Calculated properties

PW91 gives the (001) surface of θ-Al2O3 [C2/m] (22.0 Å film) an electron affinity of 3.8 eV. In experiments on Al2O3 (phase not stated), the electron affinity is 1.92 eV.
WC gives the (1 1 0) surface of indium monophosphide (14.5 Å thick layer) an electron affinity of 4.2 eV. When the (110) surface of InP (F-43m) is measured, the electron affinity is 4.4 eV ((110) face, derived from the photoelectric threshold).
DFT (PBE) gives a nanosheet of BiSb3Se2Te3S (remark: doubtful) an electron affinity of 4.3 eV.
DFT-LDA gives a nanosheet of BiInSb2Te6 [Cm] (1-layer) (remark: doubtful) an electron affinity of 4.6 eV.
PBE+D3 gives the (11-20) surface of Cd2AsCl [P3m1] (8.8 Å thick layer) an electron affinity of 4.4 eV.
r2SCAN meta-GGA predicts that the (11-20) surface of hexagonal-diamond germanium [P63/mmc] (H-capped slab of thickness 6.1 Å) has an electron affinity of 2.8 eV.
revPBE predicts that the (1 1 0) surface of zinc-blende cadmium(II) selenide [F-43m] (4.4 Å thick layer) has an electron affinity of 3.7 eV. Measurements on CdSe (hexagonal, P63mc) find an electron affinity of 4.95 eV.
DFT (PBEsol) predicts that the (1 1 0) surface of Rb4HCl3 [P4/mmm] (12.9 Å thick layer) has an electron affinity of 0.9 eV.
HSE06+D3(BJ) gives a neutral vacancy on the In sublattice in a sheet of indium(II) telluride (36 atoms per supercell) an electron affinity of 5.6 eV.
DFT (PBE) predicts that the (11-20) surface of GaAlP2 [P3m1] (3.9 Å film) has an electron affinity of 3.8 eV.
DFT (PBEsol) predicts that the (1 1 0) surface of InAlSb2 [I-42d] (9.0 Å thick layer) has an electron affinity of 4.0 eV.
r2SCAN meta-GGA gives the (10-10) surface of wurtzite SiGe (H-capped slab of thickness 10.1 Å) an electron affinity of 3.5 eV.
HSE06 hybrid DFT predicts that a (010)-oriented film of ScInN2 (parent-cubic {110} orientation, with a thickness of about 8 Å) has an electron affinity of 3.9 eV.
r2SCAN meta-GGA predicts that the (0 0 1) surface of tetragonal germanium(IV) oxide (11.6 Å thick layer) has an electron affinity of 6.0 eV.
rSCAN predicts that the (11-20) surface of zinc germanium dinitride [R3m] (9.7 Å thick layer) has an electron affinity of 5.2 eV.
PBE0@PBE gives a sheet of alpha-PbO [P4/nmm] (2 layers) an electron affinity of 1.8 eV.
DFT (PBE) predicts that the (11-20) surface of HgZnSe2 [P3m1] (8.5 Å thick layer) has an electron affinity of 4.5 eV.
HSE06 hybrid DFT gives the (11-20) surface of Cd2SeTe [P3m1] (9.1 Å thick layer) an electron affinity of 3.9 eV.
DFT (PBE) gives the (11-20) surface of CaHfO2F2 [R3m] (3.7 Å thick layer) an electron affinity of 1.5 eV.
BLYP predicts that the (110) surface of vacancy-ordered double perovskite Cs2PtBr6 [Fm-3m] (3.8 Å film) has an electron affinity of 4.2 eV.
PBE+D3(BJ) predicts that a nanosheet of hafnium trisulphide [P21/m] (2 monolayers) has an electron affinity of 4.9 eV.
PBE+D3(BJ) gives a nanosheet of 2H-stannic sulfide (4 monolayers) an electron affinity of 5.2 eV. Measurements on SnS2 (P-3m1) find an electron affinity of 4.16 eV (single crystal, 300 K, slight surface contamination, possible band bending, XPS and IPES).
HSE06@PBE gives the (11-20) surface of CsNaCl2 [R-3m] (11.1 Å thick layer) an electron affinity of 1.2 eV.
DFT (PBE) gives the (11-20) surface of Si2CGe [P3m1] (7.0 Å thick layer) an electron affinity of 4.4 eV.
DFT-LDA predicts that the (0 0 1) surface of perovskite yttrium orthochromite (5.2 Å thick layer) (remark: not the ground state) has an electron affinity of 3.9 eV.
vdW-DF-cx predicts that a nanosheet of Mo3SeS5 [Cm] (2 monolayers) (remark: doubtful) has an electron affinity of 4.1 eV.
PBE+D3 predicts that the (11-20) surface of MgGeN2 [P3m1] (8.1 Å film) has an electron affinity of 4.2 eV.
DFT (PBE) gives the (1 1 0) surface of chalcopyrite silver indium ditelluride (6.8 Å thick layer) an electron affinity of 4.1 eV.
DFT (PBEsol) gives the (11-20) surface of KO3Br [R3m] (5.9 Å thick layer) an electron affinity of 2.1 eV.
DFT (PBE) gives the (0001) surface of geikielite (MgTiO3) [R-3] (18.7 Å film) an electron affinity of 2.0 eV.
rSCAN gives a nanosheet of silicon(IV) sulfide [P42/nmc] (3 monolayers) an electron affinity of 4.0 eV.
PBE+rVV10L gives the (10-10) surface of SiC [P63/mmc] (4.9 Å film) an electron affinity of 5.8 eV. Measurements on SiC (6H, P63mc) find an electron affinity of 3.45 eV.